DFT results

- MnGa4 [Pnnm]: HSE06 (remark: not the ground state) N(E) within ~0.2 eV of E_F 0.272 states/eV per atom, degree of spin polarisation around E_F -12.82 %, largest atomic spin magnetic moment 4.397 μ_B [measured: MnGa4 (cubic PtHg4 type, Im-3m): ordered moment = 0.8 μB (for Mn, 1.5 K, neutron powder diffraction)]